Calculated properties

Hf3S4Se2 in No. 8, -0.5% (010) biaxial strain by SevenNet-0+D3(BJ) (machine-learned potential) → elastic strain energy 0.322 meV atom⁻¹, average in-plane stress (σxx + σyy)/2 (tensile > 0) -0.478 GPa
HfZr2CN2 in I4mm, +0.8% biaxial strain in the (001) plane by PW91 → density of states within about 0.2 eV of the Fermi energy 0.273 states/eV per atom, elastic strain energy 3.070 meV atom⁻¹, average in-plane stress (σxx + σyy)/2 (tensile > 0) 4.593 GPa
L12 hafnium trialuminide by PBEsol (remark: doubtful) → mean Fermi velocity ⟨vF⟩ 7.682 10⁵ m/s
GaInSeTe in No. 69, +3.6% axial strain along [100] at fixed cross-section by PBE → mean nearest-neighbour (NN) spacing 2.775 Å, minimum distance from Ga to its nearest neighbors 2.480 Å, largest Ga–ligand distance in the first coordination shell 2.701 Å
Sc3AlN4 in Pmmm by HSE06 → calculated minimum direct band gap 1.344 eV
Pd2CaAs2 in No. 139 by PBEsol → mean atomic volume 19 Å3/atom
elpasolite cesium silver antimony chloride, +3% biaxial strain in (001), no Poisson relaxation by PET-OMat-S (machine-learned potential) → elastic strain energy 7.421 meV atom⁻¹, average in-plane stress (σxx + σyy)/2 (tensile > 0) 1.108 GPa
Co2VGe in No. 225 by r²SCAN → density of states within about 0.2 eV of the Fermi energy 0.689 states/eV per atom, mean Fermi velocity ⟨vF⟩ 2.185 10⁵ m/s, degree of spin polarisation around EF 99.98 %, maximum site-projected spin moment 1.166 Bohr magnetons
ordered W0.5Mo0.5O3 in No. 85, under uniaxial strain of -0.75% in the [100] direction by vdW-DF-cx (remark: doubtful: the result may have an error that comes from the set-up or the analysis) → electron effective mass 0.25 m0
TaVCSi in No. 160, +1.2% (0001) biaxial strain by MACE-MPA-0 (machine-learned potential) → elastic strain energy 2.934 meV atom⁻¹, average in-plane stress (σxx + σyy)/2 (tensile > 0) 2.988 GPa
ordered Ga0.25Al0.75N in No. 8 by PET-MAD-S 1.6 (machine-learned potential) → mean atomic volume 11 Å3/atom
NbSrKPO6 in No. 216 by PBEsol → formation energy -2.4 eV per atom
PbAl2BaO6 in No. 123, at p = 1.5 GPa by HSE06 → calculated VBM–CBM gap 0.0 eV
MnMgO2 in No. 8 by PBE (remark: not the ground state; doubtful: the gap is so narrow that the bands may be inverted) → harmonic average of the effective mass of holes over crystal directions 2.610 m0
VTa2N3 in No. 187 by PET-OMat-S (machine-learned potential) → lowest optical-branch frequency at the BZ center (negative for an imaginary mode) 70.53 cm-1
1T-TiSe2 in P-3m1 by LDA → mean atomic volume 20 Å3/atom; vs lab value: volume = 21.80 Å³/atom (diffraction)